Computed values

We ran PET-OMAD, quasi-harmonic to first order (on a structure that the potential relaxed and DFT didn't) on HfZr2S (P-6m2) and found that its MLIP-predicted CLTE at T = 300 K, averaged over the three axes is 6.9 ×10⁻⁶ K⁻¹, its mean linear thermal expansion coefficient from 300 to 1000 K predicted by a machine-learning potential is 7.3 ×10⁻⁶ K⁻¹, its Grüneisen parameter γ at 300 K (MLIP) is 1.11, its a-axis CTE at 300 K (MLIP) is 5.7 ×10⁻⁶ K⁻¹, its b-axis CTE at 300 K (ML potential) is 5.7 ×10⁻⁶ K⁻¹ and its linear thermal expansion coefficient α$_c$ at 300 K calculated with a machine learning interatomic potential is 9.2 ×10⁻⁶ K⁻¹.

We ran a learned potential, quasi-harmonic to first order, on a structure that the potential relaxed and DFT didn't on Li$_2$MoZn$_7$ (Cmmm) and found that its MLIP-predicted CLTE at T = 300 K, averaged over the three axes is 19.4 ×10⁻⁶ K⁻¹, its Grüneisen parameter γ at 300 K (MLIP) is 1.63, its thermal pressure coefficient αK_T at 300 K (MLIP) is 4.34 MPa/K, its a-axis CTE at 300 K (MLIP) is 33.1 ×10⁻⁶ K⁻¹, its b-axis CTE at 300 K (ML potential) is 8.5 ×10⁻⁶ K⁻¹ and its linear thermal expansion coefficient α$_c$ at 300 K calculated with a machine learning interatomic potential is 16.6 ×10⁻⁶ K⁻¹.

When OsSbP (Pmn2$_1$) is calculated with r2SCAN+rVV10, the mass density is 10.59 g/cm^3 and the cohesive energy per atom is 5.26 eV/atom.

We ran r2SCAN's harmonic phonons on spinel MgIn$_2$Se$_4$ and found that its zero-point correction to E$_g$ from r2SCAN phonons, excluding lattice expansion is -87 meV and its band gap renormalization at 300 K (fixed lattice, r2SCAN phonons) is -182 meV.

When Li$_2$BaPb (Pmmn) is calculated with r2SCAN+rVV10, the cell volume per atom is 28.7 Å³/atom.

When La2Ti3O9 (P-3c1) is calculated with HSE, the calculated direct gap E$_g$^dir is 3.65 eV.

When AuSbO$_3$ (C2/m) is calculated with HSE06 with spin-orbit coupling, the signed inversion gap at the HSE06 level (positive if normal, negative if inverted) is 0.50 eV, the HSE06 band gap including spin–orbit coupling is 0.50 eV and the topological gap (HSE06) is 0.00 eV.

When chalcopyrite MgSiAs2 (I-42d) is calculated with HSE, the calculated band gap is 1.78 eV. Experimentally, it has a band gap of 1.83 eV.

We ran r²SCAN on Li$_3$RhPd$_2$ (P$\bar{6}$m2) and found that its cell volume per atom is 13.5 Å³/atom.

We ran r2SCAN+rVV10 on Cs2 I4 Pd1 (Immm) and found that its E$_{form}$ is -1.02 eV/atom.

When SrNb$_2$O$_6$ (Pmc2$_1$) is calculated with r²SCAN, the magnetization M is 0.00 μB/atom.

When YAs$_2$O$_4$I (Amm2) is calculated with r2SCAN+rVV10, the magnetization M is 0.00 μB/atom.